First-principles data

sodium hydrogen selenate (NaHSeO₄) (space group P2₁/c), +2.4% uniaxial strain along [001] by PBE -> volume 14.1 A^3/atom [measured: unstrained NaHSeO4 (P21/c): volume = 13.01 Å³/atom (diffraction)]
Co₂Cu (space group P3̄m1) by MEAM (force field) -> volume 11.4 A^3/atom
CdHgSTe (space group P2), +1.5% biaxial strain in the (100) plane by PET-OMat-S (machine-learned potential) -> volume 28.8 A^3/atom
PtVSi (space group P6₃/mmc) by CHGNet 0.3.0 (machine-learned potential) -> volume 14.0 A^3/atom
Tm5NiPb3 (space group P63/mcm) by PBE -> volume 26.0 A^3/atom
MnS (space group I-4m2), -1.5% biaxial strain in the (001) plane by PBE -> volume 20.4 A^3/atom [measured: unstrained MnS (F-43m): volume = 21.95 Å³/atom (diffraction)]
YNi2B2C (space group I4/mmm), +1% biaxial strain in the (001) plane by vdW-DF-cx -> volume 10.8 A^3/atom
Bi₄GeTe₇ (space group P3̄m1) by rev-vdW-DF2 -> volume 33.3 A^3/atom
Be₁₂Ta (space group I4/mmm) by PBE -> volume 8.7 A^3/atom
In6PAs4Sb (space group P3m1) by GFN1-xTB (tight binding) -> volume 28.8 A^3/atom
hafnium pentatelluride (HfTe₅) (space group Cmcm), -1% biaxial strain in the (010) plane by SevenNet-0+D3(BJ) (machine-learned potential) -> volume 31.1 A^3/atom [measured: unstrained HfTe5 (Cmcm): volume = 32.95 Å³/atom (diffraction)]
Ag2Co2AlGaO6 (space group Pmm2), spins ferromagnetic by PBE -> volume 11.7 A^3/atom
WSSe (space group R3m) by GFN1-xTB (tight binding) -> volume 17.7 A^3/atom
Cs₂LiGaCl₆ (space group Fm3̄m) by SevenNet-0 (machine-learned potential) -> volume 27.1 A^3/atom
AlCu (space group P-6m2) by PBEsol -> volume 13.3 A^3/atom [measured: AlCu (C2/m): volume = 14.03 Å³/atom (diffraction)]
tantalum pentoxide (Ta₂O₅) (space group Pbam) by MACE-MPA-0 (machine-learned potential) -> volume 17.4 A^3/atom [measured: Ta2O5 (Pmmm): volume = 12.73 Å³/atom (diffraction)]
Hf₃Si₂ (space group P6₃/mmc) by PBE -> volume 21.7 A^3/atom
In₃Ga₂AlN₆ (space group Cm), at 12 GPa by GFN1-xTB (tight binding) -> volume 13.3 A^3/atom
BiAl3O6 (space group Pm) by SevenNet-l3i5 (machine-learned potential) -> volume 14.7 A^3/atom
RuPt₂Ni₃Si₆ (space group P4mm) by SevenNet-l3i5 (machine-learned potential) (remark: doubtful: it relaxed to a cell whose proportions differ from the given one's by over 8%) -> volume 13.2 A^3/atom
magnesium metasilicate ilmenite, -1% biaxial strain in the (0001) plane by PBEsol -> volume 8.8 A^3/atom [measured: unstrained MgSiO3 (R-3): volume = 8.75 Å³/atom (diffraction)]
TiSi₂O₆ (space group C222) by optB88-vdW -> volume 15.9 A^3/atom
Mg₃Zn₅O₈ (space group Pm), Pm order with 42% unlike pairs by PBEsol -> volume 11.9 A^3/atom
Nb₂CSn MAX phase by SCAN -> volume 15.7 A^3/atom